DFT results

According to HSE12s, Ni3Co3Ir2 [Pmn21] ((2,2) superlattice) has a calculated VBM–CBM gap of 0.00 eV. At the r2SCAN+D3(BJ) level, a sheet of boron monoselenide (BSe) (180°-twisted bilayer with Se in the hollow position) shows a binding energy per unit area between the two layers of 0.274 J/m2. According to DFT (PBEsol), RuNb5Si2 [P-4m2] has a bulk modulus K of 214 GPa. According to AM05, Pd3Zn [P63/mmc] has a N(E) within ~0.4 eV of EF of 0.882 states/eV per atom. At the DFT-LDA level, CuAgRbCsTe2 [P3m1] ((1,1) superlattice) (remark: doubtful: it includes the strain energy of another functional's geometry) shows an E_f of -0.53 eV/atom. According to hybrid DFT (HSE06), Ga2AuRe [Pmma] (remark: doubtful: it includes the strain energy of another functional's geometry) has an E_f of 0.07 eV/atom. At the hybrid DFT (HSE06) level, CaCoAuSiGe [Imm2] (1 + 1 superlattice) shows a net magnetization of 0.39 μB/atom. According to PET-OMat-S+D3(BJ) (machine-learned potential), SrC2 [C2/m] has a volume per atom of 19.0 Å^3/atom. Measurements on SrC2 (I4/mmm) find a volume of 19.09 Å³/atom (diffraction). At the DFT (PBEsol) level, RhTa6Sb [Pm-3] ((1,1) superlattice) shows a volume per atom of 17.4 Å^3/atom. According to hybrid DFT (HSE06), MgTaPtAu [P4/mmm] (2 + 2 superlattice) has a calculated VBM–CBM gap of 0.00 eV. According to DFT (PBEsol), AuCuNi6 [P2/m] ((1,1) superlattice) has an E_f of 0.09 eV/atom. At the rVV10 level, Ni2Pd2Au [Pmmm] (1 + 1 superlattice) shows a N(E) within ~0.4 eV of EF of 1.367 states/eV per atom, a spin polarisation near the Fermi level of -49.95 % and a largest on-site spin moment of 0.778 μB.